{"compound": "WIr3", "space_group": "#221", "method": "PBEsol", "V/N [Å³ per atom]": 14.4, "experiment": "WIr3 (P63/mmc): volume 14.35 Å³/atom (diffraction)"}
{"compound": "NiRhF6", "space_group": "#148", "system": "ε_biax = +2.4% in the (0001) plane", "method": "PBEsol", "V/N [Å³ per atom]": 12.1}
{"compound": "MgCdPd3Si", "space_group": "#160", "system": "uniaxial [1-100] strain of +0.8%", "method": "r2SCAN", "V/N [Å³ per atom]": 16.2}
{"compound": "Cu2TiP2", "space_group": "#164", "method": "PBEsol", "V/N [Å³ per atom]": 13.9}
{"compound": "MgCdPt2In2", "space_group": "P-4m2", "method": "vdW-DF-cx", "V/N [Å³ per atom]": 21.6}
{"compound": "MoSiGe", "space_group": "#153", "system": "ε_biax = -0.75% in the (0001) plane", "method": "r2SCAN", "V/N [Å³ per atom]": 14.0}
{"compound": "Mg3N2", "space_group": "#167", "method": "PET-OMat-S (machine-learned potential)", "V/N [Å³ per atom]": 12.3}
{"compound": "B2NP", "space_group": "P-4m2", "system": "at 8 GPa", "method": "HSE06", "V/N [Å³ per atom]": 8.3}
{"compound": "TiTa2NbC4", "space_group": "#25", "method": "MACE-MPA-0 (machine-learned potential)", "V/N [Å³ per atom]": 11.0}
{"compound": "anatase HfO2", "space_group": "I41/amd", "system": "-2% uniaxial strain along [001]", "method": "PET-OMAD-S+D3(BJ) (machine-learned potential)", "V/N [Å³ per atom]": 13.5, "experiment": "unstrained HfO2 (P21/c): volume 11.53 Å³/atom (diffraction)"}
{"compound": "Ca2PAt", "space_group": "R-3m", "method": "PBEsol", "V/N [Å³ per atom]": 29.7}
{"compound": "SnGe2C", "space_group": "#160", "system": "external pressure of 4 GPa", "method": "BEEF-vdW", "V/N [Å³ per atom]": 19.4}
{"compound": "Zr4NiPd", "space_group": "#97", "method": "MACE-MPA-0 (machine-learned potential)", "V/N [Å³ per atom]": 19.6}
{"compound": "ordered K0.5Li0.5AlSi", "space_group": "#99", "method": "PBEsol", "V/N [Å³ per atom]": 22.5}
{"compound": "ordered W0.5Mo0.5Pt2", "space_group": "#123", "system": "uniaxial [001] strain of +2.4%", "method": "r2SCAN", "V/N [Å³ per atom]": 15.4}
{"compound": "Y2GaAlC", "space_group": "P4/mmm", "method": "r2SCAN", "V/N [Å³ per atom]": 19.3}
{"compound": "Nb4InC2P", "space_group": "P-6m2", "method": "r2SCAN", "V/N [Å³ per atom]": 14.8}
{"compound": "Sn2CGe", "space_group": "#156", "method": "PET-MAD-S 1.6 (machine-learned potential)", "V/N [Å³ per atom]": 21.8}
{"compound": "Zn4SeS3F4", "space_group": "#1", "method": "PET-MAD-S 1.6+D3(BJ) (machine-learned potential)", "V/N [Å³ per atom]": 19.2}
{"compound": "Zr4Si7Ge", "space_group": "Cm", "method": "r²SCAN+SOC", "V/N [Å³ per atom]": 16.9}
{"compound": "Nb2VMo", "space_group": "#225", "method": "BEEF-vdW", "V/N [Å³ per atom]": 16.4}
{"compound": "NaAg3SiSe4", "space_group": "P-43m", "method": "PBEsol", "V/N [Å³ per atom]": 28.5}
{"compound": "HfZrTiSe6", "space_group": "P312", "method": "LDA", "V/N [Å³ per atom]": 22.1}
{"compound": "ordered Hf0.5Zr0.5S0.5SeTe0.5", "space_group": "#1", "method": "vdW-DF3-opt2", "V/N [Å³ per atom]": 25.9}